First-principles data

compound & symmetry & method & result & observed \\
\hline
V$_2$CoNiSi$_8$ & R3m & SevenNet-l3i5 (machine-learned potential) & G$_{Hill}$ 41.41 GPa; E$_{Hill}$ 114.8 GPa; elastic stiffness coefficient c$_{11}$ 192.5 GPa; elastic stiffness coefficient c$_{12}$ 153.8 GPa; elastic stiffness coefficient c$_{13}$ 136.7 GPa; elastic stiffness coefficient c$_{33}$ 302.9 GPa & - \\
Mn$_5$CdS & P4/mmm & MACE-MPA-0 (machine-learned potential) & G$_{Hill}$ 37.60 GPa; E$_{Hill}$ 98.43 GPa; elastic stiffness coefficient c$_{11}$ 119.3 GPa; elastic stiffness coefficient c$_{12}$ 89.09 GPa; elastic stiffness coefficient c$_{13}$ 49.18 GPa; elastic stiffness coefficient c$_{33}$ 159.3 GPa & - \\
rutile tin dioxide & P4$_2$/mnm & DFT (PBE) & G$_{Hill}$ 82.88 GPa; E$_{Hill}$ 214.1 GPa; elastic stiffness coefficient c$_{11}$ 206.6 GPa; elastic stiffness coefficient c$_{13}$ 127.3 GPa; elastic stiffness coefficient c$_{33}$ 374.8 GPa; elastic stiffness coefficient c$_{44}$ 84.17 GPa & shear modulus 101 GPa (single crystal, Voigt-Reuss-Hill average of ultrasonic elastic constants), Young's modulus 263 GPa (298 K), C11 261.7 GPa (single crystal), C13 155.5 GPa (cassiterite (rutile structure), 298 K), C33 449.6 GPa (cassiterite (rutile structure), 298 K), C44 103 GPa (single crystal, ultrasonic pulse superposition) \\
Ta$_6$AlSiC$_4$ & P$\bar{6}$m2 & PET-OMat-S (machine-learned potential) & G$_{Hill}$ 137.5 GPa; E$_{Hill}$ 344.5 GPa; elastic stiffness coefficient c$_{11}$ 385.3 GPa; elastic stiffness coefficient c$_{12}$ 135.7 GPa; elastic stiffness coefficient c$_{13}$ 166.7 GPa; elastic stiffness coefficient c$_{33}$ 381.6 GPa & - \\
CdSnO2 & Cmc21 & rVV10 & G$_{Hill}$ 23.12 GPa; E$_{Hill}$ 62.25 GPa & - \\
InCu$_2$Sb & P$\bar{6}$m2 & SevenNet-0 (machine-learned potential) & G$_{Hill}$ 15.61 GPa; E$_{Hill}$ 43.80 GPa; elastic stiffness coefficient c$_{11}$ 93.42 GPa; elastic stiffness coefficient c$_{12}$ 74.93 GPa; elastic stiffness coefficient c$_{13}$ 56.34 GPa; elastic stiffness coefficient c$_{33}$ 115.1 GPa & - \\
Pt$_3$NiGe$_2$Si$_2$ & Pm & PET-OMat-S (machine-learned potential) & G$_{Hill}$ 48.52 GPa; E$_{Hill}$ 130.6 GPa; Poisson's ratio (Voigt–Reuss–Hill average) 0.346; longitudinal acoustic velocity (polycrystalline average) 4.250 km s⁻¹; transverse wave speed c$_T$ in a polycrystalline solid 2.063 km s⁻¹; Debye temperature Θ$_D$ from the average sound velocity 277.5 K & - \\
gallium phosphide & Pa$\bar{3}$ & RPBE & G$_{Hill}$ 50.02 GPa; E$_{Hill}$ 120.5 GPa; elastic stiffness coefficient c$_{11}$ 134.1 GPa; elastic stiffness coefficient c$_{12}$ 34.70 GPa; elastic stiffness coefficient c$_{44}$ 50.24 GPa & GaP (F-43m): shear modulus 56.5 GPa, Young's modulus 140 GPa \\